Simulation summary

HSE06 gives diamond-cubic Ge (space group Fd-3m) an optical dielectric constant of 15.8. In the lab, it shows an electronic permittivity of 16 (cubic).
HSE06 predicts that orthorhombic Bi1 Er1 O9 W2 (space group Pnma) (remark: 4f levels left out) has a calculated direct band gap of 4.41 eV.
AM05 gives chalcopyrite AgAlS2 (space group I-42d) a calculated direct band gap of 1.91 eV. In experiments on it, the band gap is 3.13 eV (chalcopyrite).
r2SCAN0 predicts that coulsonite (FeV$_2$O$_4$) has a mean atomic volume of 10.8 Å³/atom. When FeV2O4 (Fd-3m) is measured, the volume is 10.79 Å³/atom (diffraction).
r2SCAN+rVV10 gives Er (space group P63/mmc) (remark: 4f moments left out) an Er spin moment of 0.34 μ_B. Experimentally, Er (P63/mmc) has an ordered moment of 9 μB (hcp, for Er, neutron diffraction).
r2SCAN0 predicts that cubic Laves phase LaRh$_2$ has a magnetic moment per atom of 0.00 μ_B/atom.
r2SCANh predicts that hexagonal P$_4$O$_{10}$ (space group R3c) has a calculated direct band gap of 7.81 eV.
PBE0 gives Hf3Si2 (space group P4/mbm) a mean atomic volume of 18.1 Å³/atom.
SCAN gives Ti3AlC2 (space group P63/mmc) an elastic stiffness c33 of 313 GPa, an elastic stiffness c44 of 127 GPa and an elastic stiffness c66 of 151 GPa.
PBE gives tetragonal SrMoO$_4$ (remark: the highest polar mode's) a long-wavelength transverse optical (TO) phonon frequency of 786 1/cm.
revPBE predicts that GaCl3 (space group C2/m) (remark: it relaxed far from the starting structure) has a cell parameter a of 13.394 Å, a cell parameter along the b axis of 9.926 Å, a c-axis length of 8.300 Å and a unit-cell angle β of 127.42 degrees.
revPBE+D3 gives tetragonal Nd10 O1 Se14 (space group I4$_1$/acd) a cell parameter a of 15.509 Å and a c-axis length of 20.517 Å. Measurements on it find a = 15.598, c = 20.629 Å (293 K, diffraction).
r2SCAN0 gives triclinic Al4 B14 Ba6 O33 (space group P-1) a calculated direct band gap of 7.35 eV.
LAK predicts that kosmochlor (NaCrSi$_2$O$_6$) has a mean atomic volume of 10.6 Å³/atom. As measured, NaCrSi2O6 (C2/c) has a volume of 10.46 Å³/atom (diffraction).
PBEsol predicts that alpha-MnMoO$_4$ (space group C2/m) has an E$_{form}$ of -1.82 eV/atom. Experiment gives it a formation enthalpy of -284.8 kcal/mol (298 K, solution calorimetry).
PBE gives tetragonal Ni3 P1 (space group I-4) a mean atomic volume of 11.0 Å³/atom. As measured, Ni3 P1 (I-4) has a volume of 10.98 Å³/atom (diffraction).
r2SCANh gives tetragonal Co1 Zr2 (space group I4/mcm) a cell parameter a of 6.340 Å and a c-axis length of 5.710 Å. Measurements on it find a = 6.36, c = 5.509 Å (polycrystal, powder XRD).
vdW-DF-cx gives spinel MnFe2O4 (space group Fd-3m) an elastic stiffness c33 of 203 GPa, an elastic stiffness c44 of 63.4 GPa and an elastic stiffness c66 of 63.4 GPa.
HSE06 gives Heusler Ni$_2$TiIn a mean atomic volume of 13.9 Å³/atom.
SCAN predicts that sursassite (Mn$_2$Al$_3$Si$_3$O$_{11}$(OH)$_3$) has a cell parameter a of 8.625 Å, a cell parameter along the b axis of 5.733 Å, a c-axis length of 9.657 Å and a unit-cell angle β of 109.17 degrees.
LAK gives rubidium-intercalated graphite (RbC$_8$) an E$_{form}$ of -0.05 eV/atom. Experimentally, it has a formation enthalpy of -48.5 kJ/mol, or -0.0559 eV/atom (from graphite and excess metal).
r2SCAN0 predicts that beta-AgI (space group P63mc) has a calculated direct band gap of 3.49 eV. Measurements on it find a band gap of 2.8 eV (wurtzite, 300 K).
B3LYP predicts that RuB2-type OsB$_2$ has a bulk elastic modulus of 307 GPa. Measurements on it find a bulk modulus of 343 GPa (equation of state).
revTPSS gives A15 V3Si (space group Pm-3n) a cell parameter a of 4.662 Å. Experiment gives V3Si (Pm-3n) a = 4.71 Å (A15, Cr3Si type).
optB86b-vdW predicts that rock-salt EuTe (space group Fm-3m) has a bulk elastic modulus of 38 GPa. Experiment gives it a bulk modulus of 40 GPa.
revPBE+D3 gives orthorhombic B3 Ba5 F1 O9 (space group Pnma) a mean atomic volume of 16.4 Å³/atom. When it is measured, the volume is 16.12 Å³/atom (293 K, diffraction).
QSGW gives sphalerite ZnTe (based on the r²SCAN-rVV10 crystal structure) a calculated direct band gap of 3.06 eV. Measurements on it find a band gap of 2.2 eV (approximate).
HSE06 gives wurtzite BeO (space group P6$_3$mc) an E$_{form}$ of -2.86 eV/atom. Experimentally, it has a formation enthalpy of -610.9 kJ/mol (hexagonal, 293 K).
rev-vdW-DF2 gives inverse spinel NiFe$_2$O$_4$ (space group Imma) (remark: without LO-TO splitting) a highest phonon wavenumber at q = 0 (without LO–TO splitting) of 611 1/cm. As measured, NiFe2O4 (spinel, Fd-3m) has a highest zone-centre phonon of 700 cm⁻¹ (powder, Raman).
r2SCAN+D3 predicts that trigonal Ba3 Bi2 O9 Te1 (space group P-3c1) has a cell parameter a of 6.195 Å and a c-axis length of 14.731 Å. In the lab, it shows a = 6.183, c = 14.864 Å (diffraction).
optB86b-vdW predicts that monoclinic Se3 Zr1 (space group P2$_1$/m) has a calculated VBM–CBM gap of 0.08 eV. In experiments on Se3 Zr1 (P21/m), the optical gap is 1.25 eV (Se3 Zr1 type).
PBE+U gives γ-Ag$_2$WO$_4$ (space group Fd-3m) a mean atomic volume of 15.3 Å³/atom.